Calculated properties

Q: What does HSE give for a (010) slab of α-plumbic oxide (space group #60) (thickness t = 5.9 Å)?
A: The EA is 7.0 eV.

Task: estimate the rVV10 result for a sheet of MoTe2 (space group P63mc) (2 layers).
Answer: EA 4.0 eV
When MoTe2 (P63/mmc) is measured, the electron affinity is 4.14 eV (film, 5.6 nm, UPS valence edge combined with the Tauc gap).

Task: estimate the r2SCAN+D3(BJ) result for a (11-20) slab of CdHg3ZnTe5 (space group #160) (thickness t = 9.1 Å).
Answer: EA 4.0 eV

Task: estimate the optPBE-vdW result for a (110) slab of Fr2NaFeCl6 (space group #225) (thickness t = 7.3 Å).
Answer: EA 5.5 eV